Computed values

formula	space group	method	remark	result	experiment
GdPaO4	R-3m	DFT (r2SCAN)	-	site magnetic moment (max.) 6.89 Bohr magnetons; saturation magnetic polarisation J_s 0.00 T; lowest energy among non-FM spin configurations, referenced to FM -1 meV per magnetic atom	-
NiNbF8	P2/c	r2SCAN+rVV10	the magnetic order is undecided	site magnetic moment (max.) 1.75 Bohr magnetons; saturation magnetic polarisation J_s 0.09 T; lowest energy among non-FM spin configurations, referenced to FM 0.0 meV per magnetic atom	-
FePd	P4/mmm	DFT (r2SCAN)	-	site magnetic moment (max.) 3.17 Bohr magnetons; saturation magnetic polarisation J_s 1.37 T; spin polarization ratio at the Fermi energy (absolute value) 60 %; lowest energy among non-FM spin configurations, referenced to FM 5 meV per magnetic atom	FePd (L1_0, P4/mmm): saturation magnetisation 1.382 T (298 K); FePd (disordered fcc, Fm-3m): ordered moment 2.85 μB (for Fe, atomically disordered, neutron diffraction)
Mg11Ni24VO36	Cmmm	r2SCAN+U	-	site magnetic moment (max.) 2.23 Bohr magnetons; saturation magnetic polarisation J_s 0.05 T; lowest energy among non-FM spin configurations, referenced to FM -72 meV per magnetic atom	-
Ca2CrO4	Pbam	hybrid DFT (HSE06)	the magnetic order is undecided	site magnetic moment (max.) 1.69 Bohr magnetons; saturation magnetic polarisation J_s 0.28 T; lowest energy among non-FM spin configurations, referenced to FM 0.0 meV per magnetic atom	-
VTe2	C2/m	r2SCAN+rVV10	the magnetic order is undecided	site magnetic moment (max.) 1.55 Bohr magnetons; saturation magnetic polarisation J_s 0.20 T; spin polarization ratio at the Fermi energy (absolute value) 57 %; lowest energy among non-FM spin configurations, referenced to FM 2 meV per magnetic atom	-
MnO	I-4m2	r2SCAN+U	-	site magnetic moment (max.) 3.99 Bohr magnetons; saturation magnetic polarisation J_s 0.00 T; lowest energy among non-FM spin configurations, referenced to FM -178 meV per magnetic atom	MnO (Fm-3m): ordered moment 5 μB (for Mn, neutron diffraction)
ScMn6Sn6	P6/mmm	DFT (r2SCAN)	the magnetic order is undecided	site magnetic moment (max.) 3.57 Bohr magnetons; saturation magnetic polarisation J_s 0.00 T; spin polarization ratio at the Fermi energy (absolute value) 0.00 %; lowest energy among non-FM spin configurations, referenced to FM -3.4 meV per magnetic atom	ordered moment 2.19 μB (for Mn, 2 K, neutron diffraction)